r²SCAN+rVV10 run on Cs2Ag2CrS4 (Fddd) finished: calculated electronic band gap = 0.83 eV
a learned potential, harmonic, on a structure that the potential relaxed and DFT didn't run on Ba4Sb2O (I4mm) finished: lowest Γ-point optical phonon frequency from a machine-learned potential (negative if imaginary) = 54 1/cm, MLIP highest zone-center phonon frequency without the non-analytical correction = 237 1/cm, lowest cell-doubling zone-boundary phonon frequency (MLIP, imaginary modes shown as negative) = 26 1/cm, imaginary soft-mode frequency from an ML potential (most negative value, 0 if none) = 0 1/cm, MLIP maximum phonon frequency = 363 1/cm, average phonon frequency from a machine-learning interatomic potential = 109 1/cm
hybrid DFT (HSE06) run on Pb3SI3Br (P2_1/m) finished: calculated E_g (direct) = 2.73 eV
DFT-PBE run on Rb2AgNbSe4 (Fddd) finished: total magnetic moment per atom = 0.00 μB/atom
DFT (r2SCAN) run on CrWSi4N8 (Pm) finished: average volume per atom = 10.3 Å³ per atom
DFT (r2SCAN) run on Y2Co12Ni5 (C2/m) finished: ρ = 8.24 g/cc, energy relative to competing phases = 24 meV per atom, cohesive energy E_c = 4.75 eV atom⁻¹, electronic DOS g(E_F) = 0.69 per eV per atom
r²SCANh run on Cs2SiS3 (C2/m) finished: total magnetic moment per atom = 0.00 μB/atom
DFT (r2SCAN) run on Ba3Fe2RuO9 (R-3m) finished: maximum local moment m_max = 3.79 Bohr magnetons, saturation magnetisation μ_0M_s = 0.06 T, unsigned degree of spin polarisation at E_F = 21 %, magnetic energy difference ΔE = E_other − E_FM (lowest-energy other order) = -94 meV per magnetic atom
DFT (r2SCAN) run on InAl3Te6 (Cm) finished: average volume per atom = 38.5 Å³ per atom
r²SCAN+rVV10 run on BaFe2As2 (I4/mmm) finished: ρ = 6.27 g/cc, energy relative to competing phases = -88 meV per atom, cohesive energy E_c = 4.33 eV atom⁻¹, electronic DOS g(E_F) = 0.10 per eV per atom
DFT (r2SCAN) run on SbBO3 (P2_1/c), non-spin-polarized finished: formation energy = -1.93 eV atom⁻¹
DFT-PBE run on UTaB4 (Cmmm) finished: maximum local moment m_max = 1.09 Bohr magnetons, saturation magnetisation μ_0M_s = 0.00 T, unsigned degree of spin polarisation at E_F = 0.0 %, magnetic energy difference ΔE = E_other − E_FM (lowest-energy other order) = -11 meV per magnetic atom
DFT (r2SCAN) run on Zr2Fe3Be (P63/mmc) finished: average volume per atom = 14.1 Å³ per atom
DFT (r2SCAN) run on NdMg5As4 (P-3m1) (remark: 4f moments left out) finished: total magnetic moment per atom = 0.00 μB/atom
DFT (r2SCAN) run on Ba2CrPaO6 (P4/mbm) finished: total magnetic moment per atom = 0.00 μB/atom
r²SCAN+rVV10 run on Rb2Ni3O4 (R-3m) finished: formation energy = -1.28 eV atom⁻¹
DFT-PBE run on ScCoSi2 (Pnma) finished: ρ = 4.73 g/cc, energy relative to competing phases = 19 meV per atom, cohesive energy E_c = 5.30 eV atom⁻¹, electronic DOS g(E_F) = 0.22 per eV per atom
DFT (r2SCAN) run on Pr2Ru2I (P63/mmc) (remark: 4f moments left out; the magnetic order is undecided) finished: maximum local moment m_max = 0.59 Bohr magnetons, saturation magnetisation μ_0M_s = 0.10 T, unsigned degree of spin polarisation at E_F = 10 %, magnetic energy difference ΔE = E_other − E_FM (lowest-energy other order) = 1 meV per magnetic atom
DFT-PBE run on VFe6Ge6 (P6/mmm) finished: total magnetic moment per atom = 0.00 μB/atom
DFT (r2SCAN) run on ZnTa2S4 (Pnnm) finished: shear modulus of elasticity = 51 GPa, Young's modulus = 132 GPa
DFT (r2SCAN) run on Eu2BeZnSi2 (P-6m2) finished: ρ = 5.75 g/cc, energy relative to competing phases = 27 meV per atom, cohesive energy E_c = 3.67 eV atom⁻¹, electronic DOS g(E_F) = 0.78 per eV per atom
r²SCAN+rVV10 run on Tl3Be2F7 (R3m), non-spin-polarized finished: formation energy = -2.74 eV atom⁻¹
DFT-PBE run on ZrAuGa (P-6m2) finished: formation energy = -0.62 eV atom⁻¹
DFT (r2SCAN) run on trirutile CrTa2O6 (P4_2/mnm) finished: ρ = 8.42 g/cc, energy relative to competing phases = 17 meV per atom, cohesive energy E_c = 6.89 eV atom⁻¹, electronic DOS g(E_F) = 0.12 per eV per atom
DFT (r2SCAN) run on Sr3LaNi2O8 (Amm2) finished: formation energy = -2.45 eV atom⁻¹
DFT (r2SCAN) run on ScTiFe4 (F-43m) finished: maximum local moment m_max = 2.55 Bohr magnetons, saturation magnetisation μ_0M_s = 0.95 T, unsigned degree of spin polarisation at E_F = 24 %
r²SCAN+rVV10 run on rhombohedral caesium germanium chloride finished: average volume per atom = 30.8 Å³ per atom
a study of an altermagnet's splitting in HSE06 (with r²SCAN's k-mesh correction) run on NiFeSe4 (P2_1/c) (remark: from a coarse k-mesh) finished: HSE06-calculated average altermagnetic (AM) splitting of opposite-spin bands = 0.060 eV
DFT-PBE run on γ-sodium ferrite finished: average volume per atom = 14.2 Å³ per atom; vs experiment: NaFeO2 (Pna21): volume 13.60 Å³/atom (diffraction)
DFT (r2SCAN) run on CsCu2VSe4 (Pma2) finished: formation energy = -0.84 eV atom⁻¹
r²SCAN+U+rVV10 run on K2NiCoCl6 (P-3m1) finished: total magnetic moment per atom = 0.00 μB/atom
DFT (r2SCAN) run on A15 Nb3Si (Pm-3n) finished: K_0 = 185 GPa